Computed values

Formula	Space group	Case	lab value	Method	Remark	Calculated minimum direct band gap [eV]
ordered AlTe₀.₅Se₀.₅	R3m, No. 160	atomically thin sheet, 2L	-	hybrid DFT (HSE06)	-	2.570
HPbOBr	Pnma	(100) surface, 10.9 Å film	-	hybrid DFT (HSE06)	-	3.970
α-GeSe	Pnma	-	smallest direct gap = 1.21 eV (orthorhombic layered, 300 K, photoreflectance)	PBE0@PBE	-	2.051
Ge(001)	Cmcm, No. 63	H-terminated 6.6 Å slab	-	HSE06@PBE	doubtful: the k-points may have missed a band edge, or a crossing of bands	1.235